Q: What does PET-MAD-S 1.6 (machine-learned potential) give for Lu4N2TeSSe (space group Cm)?
A: The volume is 21.6 Å³ per atom.

Q: What does TPSS give for IrNiSi4 (space group R-3m)?
A: The volume is 14.3 Å³ per atom.

Q: What does GFN1-xTB (tight binding) give for ordered W0.75Mo0.25Se2 (space group P-6m2) (-2.4% biaxial strain parallel to (0001)) (remark: doubtful: it relaxed to a cell whose proportions differ from the given one's by over 8%)?
A: The volume is 18.3 Å³ per atom.

Task: estimate the MACE-MPA-0 (machine-learned potential) result for Pb3SnO6 (space group R-3).
Answer: volume 15.1 Å³ per atom

Q: What does PET-OMAD-S (machine-learned potential) give for SrPdH4 (space group Immm)?
A: The volume is 11.8 Å³ per atom.

Q: What does PBEsol give for Ga3N2As (space group P3m1) (+1% biaxial strain parallel to (10-10))?
A: The volume is 14.7 Å³ per atom.

Task: estimate the r²SCAN result for monoclinic WO3 (space group P21/c).
Answer: volume 13.5 Å³ per atom
As measured, it has a volume of 13.24 Å³/atom (diffraction).

Q: What does r²SCAN give for Rh3AsP (space group I212121)?
A: The volume is 14.6 Å³ per atom.

Task: estimate the PBEsol result for NaScCdCl6 (space group P3).
Answer: volume 21.0 Å³ per atom

Q: What does r²SCAN+D3(BJ) give for ordered SbSeBr0.75Cl0.25 (space group P3m1)?
A: The volume is 29.5 Å³ per atom.

Q: What does PBEsol+D3(BJ) give for KLiSe (space group P4/nmm) (at 4.5 GPa)?
A: The volume is 19.9 Å³ per atom.
When KLiSe (P4/nmm) at ambient pressure is measured, the volume is 24.62 Å³/atom (diffraction).

Q: What does PBEsol give for Zr2AlC (space group R3m)?
A: The volume is 17.0 Å³ per atom.

Q: What does PET-OMAD-S (machine-learned potential) give for ordered ScZn0.75Cd0.25Sn (space group Imm2)?
A: The volume is 19.9 Å³ per atom.

Q: What does PBEsol give for AgAu4Sn (space group F-43m)?
A: The volume is 19.2 Å³ per atom.

Task: estimate the PET-OMat-S (machine-learned potential) result for In4N3As (space group P3m1).
Answer: volume 18.9 Å³ per atom

Q: What does PET-OMat-S (machine-learned potential) give for WCu (space group P4/mmm)?
A: The volume is 14.1 Å³ per atom.

Task: estimate the r²SCAN result for ScNbAs (space group P4/nmm).
Answer: volume 18.5 Å³ per atom

Q: What does LAK give for PbSiO4 (space group C2221) (remark: doubtful: it relaxed to a cell whose proportions differ from the given one's by over 8%)?
A: The volume is 14.6 Å³ per atom.

Task: estimate the r²SCAN+rVV10 result for TiAuNiAl (space group F-43m).
Answer: volume 14.4 Å³ per atom

Q: What does HSE06 give for Ti2AgCu (space group P4mm)?
A: The volume is 15.6 Å³ per atom.

Q: What does r²SCAN give for ScYO2 (space group R-3m)?
A: The volume is 15.6 Å³ per atom.

Task: estimate the PET-OMat-S (machine-learned potential) result for ordered In0.4Ga0.4Al0.2Sb (space group I-4m2).
Answer: volume 32.6 Å³ per atom

Q: What does PBEsol give for ordered SnTe0.75Se0.25 (space group C2)?
A: The volume is 30.0 Å³ per atom.

Task: estimate the BLYP result for VCu3 (space group Fm-3m).
Answer: volume 13.0 Å³ per atom